{"formula": "Au4CoIn2Sn", "sg": "Pmm2", "xc": "DFT (LDA)", "magnetic moment per atom [μ_B/atom]": 0.22}
{"formula": "NbRu2Al", "sg": "Fm-3m", "xc": "optB88-vdW", "density of states N(E) averaged over approximately E_F ± 0.2 eV [states/eV per atom]": 0.076}
{"formula": "phenacite-type Ge3N4", "case": "initialized in the P63/m phase", "xc": "DFT-PBE", "volume [Å^3/atom]": 12.9}
{"formula": "Heusler SnAg2Li", "sg": "Fm-3m, No. 225", "xc": "DFT-PBEsol", "remark": "without LO-TO splitting", "top zone-centre optical mode [cm⁻¹]": 294}
{"formula": "orthorhombic SnHfPb2O6", "sg": "Pmm2, No. 25", "case": "+3.6% (001) biaxial strain, out-of-plane dimension fixed", "xc": "CHGNet 0.3.0 (machine-learned potential)", "strain energy E_s [meV atom⁻¹]": 28.02, "mean in-plane normal stress in the tension-positive convention [GPa]": 8.216}
{"formula": "SnNiO2Cl2", "case": "two-dimensional structure, +1.5% uniaxial strain along the shortest lattice vector, other dimensions fixed", "xc": "revPBE", "largest atomic spin magnetic moment [μ_B]": 1.566, "strain energy E_s [meV atom⁻¹]": 1.565, "2D uniaxial stress σ (positive in tension) [N/m]": 1.617}
{"formula": "zinc blende AgI", "xc": "PBE+D3(BJ)", "average high-frequency dielectric constant": 5.127, "experimental value": "electronic permittivity 4.72 (zinc blende)"}
{"formula": "hexagonal ReWS2Te2", "sg": "P-6m2, No. 187", "xc": "DFT (LDA)", "density of states N(E) averaged over approximately E_F ± 0.2 eV [states/eV per atom]": 0.394}
{"formula": "trigonal AlCuHf2", "sg": "P3m1, No. 156", "xc": "SevenNet-0 (machine-learned potential)", "second-order elastic constant C44 [GPa]": 18.24, "Hill-averaged Poisson ratio": 0.422, "speed of sound (longitudinal, polycrystalline) [km s⁻¹]": 3.095, "transverse wave speed c_T in a polycrystalline solid [km s⁻¹]": 1.135, "Debye temperature from elastic constants [K]": 145.1}
{"formula": "Pd5CuSn2", "sg": "Pmm2", "xc": "MACE-MPA-0 (machine-learned potential)", "formation energy per atom [eV/atom]": -0.45}
{"formula": "cubic PbRb2Cl6", "sg": "Fm-3m, No. 225", "xc": "PBEsol+D3(BJ)", "formation energy per atom [eV/atom]": -1.50, "experimental value": "formation enthalpy -1293 kJ/mol (single crystal, 298 K)"}
{"formula": "orthorhombic In2BSb3", "sg": "Imm2, No. 44", "xc": "DFT-r2SCAN", "volume [Å^3/atom]": 28.7}
{"formula": "cubic Mg2Si", "sg": "Fm-3m, No. 225", "xc": "DFT (LDA)", "volume [Å^3/atom]": 20.4, "experimental value": "volume 21.34 Å³/atom (diffraction)"}
{"formula": "cubic GaNi2Ru", "sg": "Fm-3m, No. 225", "xc": "WC", "magnetic moment per atom [μ_B/atom]": 0.28}
{"formula": "hexagonal ordered W0.5Mo0.5Te2", "sg": "P-6m2, No. 187", "xc": "PBE+D3(BJ)", "average electron effective mass [mₑ]": 0.42}
{"formula": "L12 MnPt3", "sg": "Pm-3m, No. 221", "case": "at the lattice parameters of Pt3Zn", "xc": "CHGNet 0.3.0 (machine-learned potential)", "bulk modulus [GPa]": 151}
{"formula": "SrTiO3", "sg": "R3m", "xc": "DFT-r2SCAN", "remark": "doubtful: it includes the strain energy of another functional's geometry", "energy relative to the P4mm phase [meV atom⁻¹]": -0.24}
{"formula": "NaCl-type TiS", "xc": "MACE-MPA-0 (machine-learned potential)", "formation energy per atom [eV/atom]": -1.21, "experimental value": "TiS (P63/mmc): formation enthalpy -65 kcal/mol (298 K)"}
{"formula": "triclinic GaAlPBi", "sg": "P1, No. 1", "xc": "DFT (LDA)", "remark": "doubtful: it includes the strain energy of another functional's geometry", "energy relative to the Pmm2 ordering [meV atom⁻¹]": 9.820}
{"formula": "trigonal CuAgBr2", "sg": "P3m1, No. 156", "case": "ε_biax = +1.5% in the (0001) plane", "xc": "GFN1-xTB (tight binding)", "average electron effective mass [mₑ]": 0.52}
{"formula": "monoclinic GeSi2", "sg": "Cm, No. 8", "xc": "DFT-PBE", "minimum first-shell distance around Ge [Å]": 2.410, "first-shell Ge bond distance (max.) [Å]": 2.484}
{"formula": "VSiCSn", "sg": "P3m1", "xc": "rev-vdW-DF2", "density of states N(E) averaged over approximately E_F ± 0.4 eV [states/eV per atom]": 0.742, "spin polarization near E_F [%]": 16.24, "largest atomic spin magnetic moment [μ_B]": 1.739}
{"formula": "Pd4Al3Ga", "sg": "R3", "xc": "DFT-r2SCAN", "ρ_calc [g/cm3]": 8.268, "mean nearest-neighbour distance [Å]": 2.552, "unit-cell parameter a [Å]": 6.893, "length of lattice vector c [Å]": 8.439, "average of the 13 shortest interatomic distances from the Ga site [Å]": 2.801}
{"formula": "hexagonal In2BeP2S", "sg": "P-6m2, No. 187", "xc": "DFT-r2SCAN", "remark": "doubtful", "hole effective mass (harmonic mean over directions) [mₑ]": 0.369}
{"formula": "RbLaGe2O6", "sg": "P4/mmm", "case": "on the lattice of RbLaSn2O6", "xc": "DFT-PBEsol", "mean nearest-neighbour distance [Å]": 2.195, "average of the 6 shortest interatomic distances from the Ge site [Å]": 2.057}
{"formula": "tetragonal In4Ni3", "sg": "I4/mmm, No. 139", "xc": "DFT-PBEsol", "formation energy per atom [eV/atom]": 0.03}
{"formula": "orthorhombic CrAsO4", "sg": "Cmcm, No. 63", "xc": "SevenNet-0 (machine-learned potential)", "remark": "not the ground state; without LO-TO splitting", "top zone-centre optical mode [cm⁻¹]": 815}
{"formula": "orthorhombic GaInSc2N4", "sg": "Pmm2, No. 25", "xc": "DFT-PBEsol", "formation energy per atom [eV/atom]": -0.99}
{"formula": "hexagonal Ni9YEu2Mg6", "sg": "P6/mmm, No. 191", "xc": "PBE+U", "formation energy per atom [eV/atom]": -0.15}
{"formula": "monoclinic Sn2Ti2S5Se3", "sg": "Pm, No. 6", "case": "-1.6% axial strain in the [100] direction", "xc": "r2SCAN+D3(BJ)", "strain energy E_s [meV atom⁻¹]": 1.726, "uniaxial stress (+ tensile, − compressive) [GPa]": -1.595}
{"formula": "Mo2S3Se", "case": "sheet, +2% biaxial strain in its plane", "xc": "DFT-PBEsol", "remark": "doubtful", "E_vac − E_CBM [eV]": 4.54}
{"formula": "InCuO", "sg": "C2/c", "xc": "DFT-PBEsol", "unit-cell parameter a [Å]": 6.791, "length of lattice vector c [Å]": 9.976, "ρ_calc [g/cm3]": 6.031, "mean nearest-neighbour distance [Å]": 1.993, "conventional unit-cell parameter β [degrees]": 104.4}